Computed values

PBE run on NdCrCo3C (P6/mmm) finished: V/N = 12.8 Å3/atom
PET-OMat-S (machine-learned potential) run on CuAgBr2 (R3m), -3% uniaxial deformation along [0001] finished: V/N = 26.6 Å3/atom
LDA run on zinc blende SnC finished: V/N = 15.5 Å3/atom
PET-OMAD-S (machine-learned potential) run on Y2In3AlN6 (Pmm2), pressurized to 4 GPa finished: V/N = 12.3 Å3/atom
GFN1-xTB (tight binding) run on Ga4PN3 (P-43m) finished: V/N = 15.2 Å3/atom
MACE-MPA-0 (machine-learned potential) run on β-Ti finished: V/N = 17.0 Å3/atom; vs measured: volume 17.68 Å³/atom (298 K, diffraction)
MACE-MPA-0 (machine-learned potential) run on HfTi2MoO8 (Imm2) finished: V/N = 11.6 Å3/atom
MACE-MPA-0 (machine-learned potential) run on AgCuAl (P3m1), pressurized to 9 GPa finished: V/N = 14.1 Å3/atom